Computed values

Q: What does r2SCAN+rVV10 give for Ti2WSe6 (C2/m)?
A: The formation energy is -0.96 eV/atom.

Q: What does r²SCAN give for Cu4PbSiS4Se2 (Cm) (-2.4% biaxial strain in the (001) plane)?
A: The volume is 19.8 Å³/atom.

Task: estimate the LDA result for CuGeOS (P4/nmm, No. 129).
Answer: density of states within about 0.2 eV of the Fermi level 0.343 states/eV per atom

Task: estimate the rev-vdW-DF2 result for N (Immm) (at 1.5 GPa) (remark: doubtful: two programs disagree under rev-vdW-DF2).
Answer: electron effective mass 1.64 m_e

Q: What does HSE06 give for BaSbAs2 (C2/m) (at 4 GPa)?
A: The density of states within about 0.2 eV of the Fermi level is 0.047 states/eV per atom.

Task: estimate the revTPSS result for BaHSeBr (P63mc, No. 186).
Answer: hole mass (harmonic mean over directions) 1.633 m_e

Q: What does HISS give for YScNb3C4 (Cm) (+1.2% biaxial strain in the (001) plane)?
A: The calculated band gap is 0.00 eV.

Q: What does PBEsol give for FeP2S4 (C2/m) (remark: without LO-TO splitting)?
A: The highest zone-center phonon is 458 cm-1.

Task: estimate the r²SCAN result for Pt3Ag2Cu2 (C2/m, No. 12).
Answer: volume 14.8 Å³/atom

Q: What does r²SCAN give for BaScAuSe3 (P21/m, No. 11)?
A: The lattice constant a is 8.316 Å, the lattice constant b is 4.117 Å, the lattice constant c is 9.488 Å, the density is 6.589 g/cm³, the mean distance to the nearest neighbour is 2.762 Å and the β of the conventional cell is 107.0 °.

Q: What does HSE06 give for ZrGe3 (Cmcm, No. 63) (remark: without LO-TO splitting)?
A: The highest zone-center phonon is 275 cm-1.

Q: What does HSE06+D3 give for C4O2Se4 (P21/c) (+1.5% biaxial strain in the (010) plane)?
A: The calculated smallest direct gap is 3.573 eV, the hole mass (harmonic mean over directions) is 4.000 m_e, the energy relative to the unstrained cell is 0.551 meV/atom and the mean in-plane stress, positive in tension is 0.354 GPa.

Task: estimate the PBEsol result for AgCuCdSiTe4 (I-4, No. 82) (remark: doubtful: the gap is so narrow that the bands may be inverted).
Answer: electron effective mass 0.04 m_e

Experimentally, NbCo3 (C15, Fd-3m) at ambient pressure has a saturation moment per atom of 0.128 μB.
Task: estimate the optPBE-vdW result for NbCo3 (I4/mmm, No. 139) (pressurized to 6 GPa).
Answer: magnetic moment 0.38 μB/atom

Q: What does PBEsol give for TiTa3 (Fm-3m, No. 225)?
A: The bulk modulus is 181 GPa.

Q: What does PBEsol give for Pt3Ni4 (C2/m, No. 12)?
A: The volume is 12.5 Å³/atom.

Task: estimate the r2SCAN+rVV10 result for Nb2WReSe8 (Pmm2, No. 25).
Answer: calculated band gap 0.00 eV

Task: estimate the r²SCAN result for La2Mn3ZnSi4 (P-4m2, No. 115) (ferromagnetic).
Answer: density of states within about 0.2 eV of the Fermi level 0.409 states/eV per atom, spin polarisation near the Fermi level -34.09 % and largest spin moment on one atom 3.591 μB

Q: What does PET-MAD-S 1.6 (machine-learned potential) give for Ca2Pt2Pd2P3 (I-4m2, No. 119)?
A: The formation energy is -1.06 eV/atom.

Q: What does r²SCAN give for Au2In2Bi (P-3m1, No. 164)?
A: The formation energy is -0.15 eV/atom.

Task: estimate the rVV10 result for AgCuTeO4 (I-4) (remark: without LO-TO splitting).
Answer: highest zone-center phonon 584 cm-1

Task: estimate the r²SCAN result for Ti3MoCo3Al (P-6m2, No. 187).
Answer: formation energy 0.06 eV/atom

Q: What does HSE06 give for Ga3Al2P4As (R3m, No. 160)?
A: The calculated smallest direct gap is 2.414 eV.

Q: What does HSE06 give for BaSr3O4 (Pm-3m, No. 221)?
A: The electron effective mass is 0.50 m_e.

Task: estimate the PBEsol result for Mn3Hg3S4Te2 (P3m1, No. 156).
Answer: formation energy -0.17 eV/atom

In the lab, unstrained GeO2 (rutile, P42/mnm) shows a band gap of 4.68 eV (10 K, optical absorption).
Q: What does DD-RSH-CAM+SOC give for GeO2 (C2/m) (-0.5% uniaxial strain along [001])?
A: The calculated smallest direct gap is 9.453 eV.

Q: What does PBEsol give for Ti6PdSn (R-3)?
A: The volume is 16.4 Å³/atom.

Task: estimate the HSE06 result for tetragonal PbO (-1% uniaxial strain parallel to [100]).
Answer: electron effective mass 0.32 m_e

Task: estimate the HSE03 result for Mo (Fm-3m) (remark: doubtful: it includes the strain energy of another functional's geometry).
Answer: energy relative to the bcc structure 549.5 meV/atom

Task: estimate the PET-OMat-S (machine-learned potential) result for Mg2Ni2Ga3 (C2/m, No. 12).
Answer: shear modulus (Hill average) 43.16 GPa, Young's modulus (Hill average) 110.4 GPa, Poisson's ratio (Hill average) 0.279, longitudinal speed of sound in a polycrystal 4.981 km/s, transverse speed of sound in a polycrystal 2.759 km/s and elastic Debye temperature 365.5 K

Task: estimate the LDA result for Gd3SnO (Pm-3m, No. 221).
Answer: calculated band gap 0.00 eV

Task: estimate the DD-RSH-CAM result for CaAg2SnSe4 (I-42m, No. 121) (lattice fixed to that of CaAg2SnS4).
Answer: calculated band gap 2.06 eV